DFT results

RbNaAg₂Se₂ [No. 164] was studied in r2SCAN, where its mean atomic volume equals 25.6 Å^3/atom.

SnGe₂Sb₂Te₆ [No. 160] (at 2 GPa) was studied in r2SCAN+rVV10, where its mean atomic volume equals 29.0 Å^3/atom.

B₄PAsSb₂ [No. 160] was studied in PET-OMAD-S (machine-learned potential), where its mean atomic volume equals 15.1 Å^3/atom.

Within LDA, CoPd₅ [No. 189] is found to have a mean atomic volume of 13.7 Å^3/atom.

Within r2SCAN, MgNi₃S₄ [No. 215] is found to have a mean atomic volume of 17.1 Å^3/atom.

LuZrZnCd [I4/mmm] was studied in vdW-DF-cx, where its mean atomic volume equals 20.7 Å^3/atom.

SrAu₄In [No. 216] was studied in rSCAN, where its mean atomic volume equals 21.4 Å^3/atom.

C2GeSi5 [P3m1] was studied in LDA, where its mean atomic volume equals 14.6 Å^3/atom.

Within rVV10, ordered Zr₀.₅Ti₀.₅Te₃ [No. 6] is found to have a mean atomic volume of 29.5 Å^3/atom.

Within PET-OMAD-S (machine-learned potential), AlB₂P₃ [No. 156] (at 12 GPa) is found to have a mean atomic volume of 13.0 Å^3/atom.

YScIn₂N₄ [No. 8] was studied in PET-OMAD-S (machine-learned potential), where its mean atomic volume equals 12.7 Å^3/atom.

Within PET-OMat-S (machine-learned potential), AgAl5 [P2/m] is found to have a mean atomic volume of 16.7 Å^3/atom.

Within r2SCAN, SbTaO₄ [No. 30] is found to have a mean atomic volume of 13.5 Å^3/atom. When SbTaO4 (Pnna) is measured, the volume is 13.37 Å³/atom (diffraction).

Within PBEsol, ordered Hf₀.₅Ti₀.₅Mo₃ [No. 65] is found to have a mean atomic volume of 15.8 Å^3/atom.

Ti4AuZnC2 [P-6m2] was studied in PBEsol, where its mean atomic volume equals 13.4 Å^3/atom.

B₃As₂Sb [No. 119] (at 10 GPa) was studied in WC, where its mean atomic volume equals 14.0 Å^3/atom.